Computed values

Calculations on Cu3Au-type Pt₃Cr with r2SCAN (remark: without LO-TO splitting) yield a highest optical phonon frequency at Γ of 211 cm^-1.
With PBEsol, we obtain for MgCa2F6 in P-31m a calculated lowest direct bandgap of 6.780 eV.
Calculations on Cd2Mg2STe3 in P3m1 with WC yield a calculated VBM–CBM gap of 1.02 eV.
With HSE06, we obtain for Y₂TeSe in #99 a calculated VBM–CBM gap of 0.00 eV.
With PET-OMat-S (machine-learned potential), we obtain for Ag₄TeS₇ in #1 (+2.4% biaxial strain in the (001) plane) a volume of 24.7 Å³ per atom.
With LDA, we obtain for Li2SnO3 in Cmmm (remark: without LO-TO splitting) a highest optical phonon frequency at Γ of 627 cm^-1.
With LDA, we obtain for Be₂RaAsP in #63 a calculated VBM–CBM gap of 0.26 eV.
Calculations on Nb₂SnO₆ in #15 (-3.6% uniaxial strain along [100]) with PBEsol yield a total (electronic + ionic) dielectric constant of 60.8.
With AM05, we obtain for AuBa₂Sb in #123 (on the lattice of Sr2AuSb) a N(E) within ~0.2 eV of EF of 0.336 states/eV per atom and a mean carrier speed at the Fermi energy of 5.105 10⁵ m/s.
Calculations on NiCoRu₂Y₈ in #89 with PBEsol yield a N(E) within ~0.4 eV of EF of 1.077 states/eV per atom, a G_VRH of 10.75 GPa, a polycrystalline Young's modulus (Hill) of 30.76 GPa, a highest Gamma-point phonon wavenumber of the calculated cell of 187.6 cm^-1, a mixing energy relative to Y₄RuCo and Y₄RuNi in the I422 structure of -0.850 meV/atom and a Poisson's ratio νH in the Hill approximation of 0.431.
Calculations on RhCuAl4 in R-3m with r²SCAN+rVV10 yield a N(E) within ~0.2 eV of EF of 0.344 states/eV per atom.
With SevenNet-l3i5 (machine-learned potential), we obtain for In₅AuLa in #123 a G_VRH of 10.50 GPa, a polycrystalline Young's modulus (Hill) of 29.71 GPa, an elastic stiffness constant C11 of 72.20 GPa, an elastic stiffness constant C12 of 49.71 GPa, an elastic stiffness constant C13 of 51.86 GPa and an elastic stiffness constant C33 of 70.21 GPa.
With r²SCAN+rVV10, we obtain for AgMnSc₂C in #123 (+1% uniaxial strain along [001]) a N(E) within ~0.4 eV of EF of 0.478 states/eV per atom and a largest local spin magnetic moment μ_spin of 3.139 μB.
Calculations on CrNb₅ in #65 with r²SCAN+rVV10 yield a volume of 16.8 Å³ per atom.
Calculations on SrBaSi₄ in #20 with r2SCAN yield a speed of sound (shear waves, polycrystal) of 3.141 km s⁻¹ and a Debye temperature from elastic constants of 357.6 K.
Calculations on Cd2HgZn3Te6 in P3m1 with EV93 yield a harmonic average of the effective mass of holes over crystal directions of 0.255 m_e.
Calculations on BeHgMgS₃ in #44 (-4.5% biaxial strain in the (001) plane) with HSEsol+SOC yield a volume of 19.2 Å³ per atom.
With r²SCAN+rVV10, we obtain for ZnMnP in P4/nmm a N(E) within ~0.2 eV of EF of 0.405 states/eV per atom, a spin polarisation of the electronic states near the Fermi level of 57.29 % and a largest local spin magnetic moment μ_spin of 2.502 μB.
With r2SCAN, we obtain for W8Hg in I4/mmm (+3.6% uniaxial strain along [001]) a volume of 16.6 Å³ per atom.
Calculations on TiZrHfTe₆ in #149 with LDA yield a formation energy of -0.80 eV/atom.
Experimentally, Bi2SiO5 (Cmc21) has a = 15.19, c = 5.314 Å (on the paper's own axes). Calculations on orthorhombic Bi₂SiO₅ in #36 with r2SCAN yield a unit cell dimension a of 15.24 Å, a lattice parameter b of 5.490 Å, a c-axis lattice parameter of 5.340 Å, a calculated density of 7.822 g/cm³, a mean nearest-neighbour (NN) spacing of 1.892 Å and a distance from bismuth to the closest atom in its first coordination shell of 2.164 Å.
Calculations on Zn₃CdMgTe₅ in #160 with r²SCAN+rVV10 yield a harmonic average of the effective mass of holes over crystal directions of 0.332 m_e.
Calculations on GaIr₂Mn in #123 with r²SCAN-L yield a net magnetization of 1.00 Bohr magnetons per atom.
Calculations on SrMg6In2 in P4/mmm with PBEsol+SOC yield a calculated VBM–CBM gap of 0.00 eV.